Calculated properties

BiSbS3, sheet, -0.8% biaxial strain in its plane by HSE06@PBE => calculated band gap 1.47 eV
CuSbCl4 in P2/m by PBE+D3(BJ) => electron effective mass m* 0.78 m_0
Sc2CdSnO6 in P-6m2 by DFT (PBE) => ΔE_f -2.11 eV/atom
nitratine (NaNO3), +0.5% axial strain in the [11-20] direction by PET-MAD-S 1.6 (machine-learned potential) => V/N 12.2 Å3/atom; vs lab value: unstrained NaNO3 (R-3c): volume = 12.48 Å³/atom (293 K, diffraction)
BiNbS2Se2 in P3m1 by DFT (PBE) => average DOS within approximately ±0.2 eV of the Fermi level 0.792 states/eV per atom
cubic AlP, +1.6% axial strain in the [110] direction by DFT (PBEsol) => ε(0) 10.6; vs lab value: unstrained AlP (zincblende, F-43m): static permittivity = 9.9
Bi4SbO4Br in C2/m by MACE-MPA-0 (machine-learned potential) => lowest optical phonon frequency at Γ (imaginary shown as negative) 30.97 cm^-1
Ba2Zr2Pt3O8 in I4/mmm, at the lattice parameters of Ba2Zr2Ni3O8 by DFT (PBE) => average DOS within approximately ±0.4 eV of the Fermi level 0.416 states/eV per atom
alpha-WC by DFT (LDA) => calculated band gap 0.00 eV; vs lab value: band gap = 0 eV (a metal, no gap)
Li2Si2O5 in Ccc2 by PBE+D3(BJ) (remark: doubtful: it includes the strain energy of another functional's geometry) => ΔE_f -2.66 eV/atom; vs lab value: formation enthalpy = -602.5 kcal/mol (298 K, crystalline, from the elements)
AuIn in Pm-3m by PBE+D3(BJ) => average DOS within approximately ±0.2 eV of the Fermi level 0.450 states/eV per atom
HfZrO4 in P4/nbm by DFT (PBE) => calculated smallest direct gap 3.895 eV